Computed values

Tl2WO4 in C2 | DD-RSH-CAM with spin-orbit coupling | theoretical bandgap 4.69 eV
K6CoS4 in P6_3mc | HSE06 | theoretical bandgap 2.84 eV
ZrNF in P2_1/c | G0W0 with spin-orbit coupling | theoretical bandgap 3.53 eV
LaAuAl3 in I4mm | r2SCAN | theoretical bandgap 0.00 eV; vs measured: band gap 0 eV (a metal, no gap)
BaOsSi in P4/nmm | vdW-DF3-opt2 | theoretical bandgap 0.00 eV
U2Fe3Si in P6_3/mmc | r2SCAN | theoretical bandgap 0.00 eV
β-TaON | an optimally tuned hybrid with spin-orbit coupling | theoretical bandgap 2.99 eV; vs measured: band gap 2.4 eV (powder, metal-loaded photocatalyst)
SrBiO2Cl in Cmcm | HSE06 | theoretical bandgap 4.51 eV; vs measured: band gap 3.5 eV (powder)
half-Heusler LiGaSi | HSEsol | theoretical bandgap 0.44 eV
InAlTe3 in Cc | DD-r2SCANH with spin-orbit coupling | theoretical bandgap 1.63 eV
Mg2In2SeS4 in P-3m1 | TASK | theoretical bandgap 1.59 eV
SnGe2O6 in C2/c | DD-r2SCANH with spin-orbit coupling | theoretical bandgap 5.92 eV
Zr5Sb3S in P6_3/mcm | PBEsol | theoretical bandgap 0.00 eV
Cu2Ga2TeSe3 in C2 | HSE06 | theoretical bandgap 1.35 eV
SrLuCuSe3 in Cmcm | HSE06 | theoretical bandgap 1.94 eV
Cu2CdSiS4 in I-42m | r2SCANh | theoretical bandgap 2.15 eV; vs measured: Cu2CdSiS4 (wurtz-stannite, Pmn21): band gap 2.45 eV (300 K, indirect)
iron pyrite (FeS2) | HSE06 | theoretical bandgap 2.18 eV
tetragonal Y2Ge2O7 | an optimally tuned hybrid with spin-orbit coupling | theoretical bandgap 6.97 eV
Mn3Nb6O11 in P-3m1 | HSE06 | theoretical bandgap 1.30 eV
Zr2NiRu in Fm-3m | r2SCAN | theoretical bandgap 0.00 eV
ScMgIn in P-62m | r2SCAN+rVV10 | theoretical bandgap 0.00 eV
ilmenite-type CuVO3 in R-3 | HSE06 | theoretical bandgap 1.45 eV
sodium vanadium jarosite (NaV3(SO4)2(OH)6) | r2SCAN+U | theoretical bandgap 1.50 eV
CdI2-type ZrSe2 | r2SCAN+D4 | theoretical bandgap 0.70 eV; vs measured: band gap 1.2 eV (1T)